First-principles data

r2SCAN meta-GGA gives In2CoAu3Sn3 (P3m1) (remark: not the ground state) a volume of 23.0 Å^3/atom.
GGA-PBEsol gives CSi<sub>5</sub> (C222) a volume of 16.3 Å^3/atom.
GGA-PBEsol predicts that MgHf2Pt4Zn (R-3m) (+1.2% uniaxial strain along [0001]) has a volume of 16.5 Å^3/atom.
MACE-MPA-0 (machine-learned potential) gives Lu2GeO2 (I4/mmm) a volume of 16.8 Å^3/atom.
r2SCAN meta-GGA gives chalcopyrite CdSiAs2 (I-42d) a volume of 24.0 Å^3/atom.
GGA-PBEsol predicts that RuAg<sub>2</sub>O<sub>2</sub>F<sub>4</sub> (C2/m) (-2% biaxial strain in the (010) plane) (remark: doubtful: it relaxed to a cell whose proportions differ from the given one's by over 8%) has a volume of 15.2 Å^3/atom.
rVV10 predicts that SbPOCl<sub>8</sub> (Pnma) (at 0.5 GPa) has a volume of 25.0 Å^3/atom. When SbPOCl8 (Pnma) at ambient pressure is measured, the volume is 26.86 Å³/atom (diffraction).
r2SCAN meta-GGA gives Y3Cu4Ge4 (Immm) a volume of 17.5 Å^3/atom.
PET-OMat-S (machine-learned potential) predicts that Fe<sub>3</sub>Al<sub>2</sub> (Fdd2) has a volume of 12.5 Å^3/atom.
HSE06 hybrid DFT predicts that Y<sub>2</sub>CuAgO<sub>4</sub> (P-6m2) has a volume of 15.9 Å^3/atom.
PET-OMat-S (machine-learned potential) gives W<sub>2</sub>RuCo<sub>5</sub> (Amm2) a volume of 12.1 Å^3/atom.
r2SCAN meta-GGA gives Ru<sub>5</sub>RhPt<sub>2</sub> (P3m1) a volume of 14.1 Å^3/atom.
HSE06 hybrid DFT gives corundum-type diindium trioxide (R-3c) (-4.5% uniaxial strain along [1-100]) a volume of 12.6 Å^3/atom. In the lab, unstrained In2O3 (R-3c) shows a volume of 12.61 Å³/atom (diffraction).
GGA-PBEsol predicts that Fe<sub>2</sub>PdPtTe<sub>8</sub> (C2/m) has a volume of 23.2 Å^3/atom.
GGA-PBEsol predicts that Mo<sub>4</sub>WAl (C2/m) has a volume of 15.2 Å^3/atom.
MS1 predicts that Au3Pd (I4/mmm) has a volume of 16.3 Å^3/atom.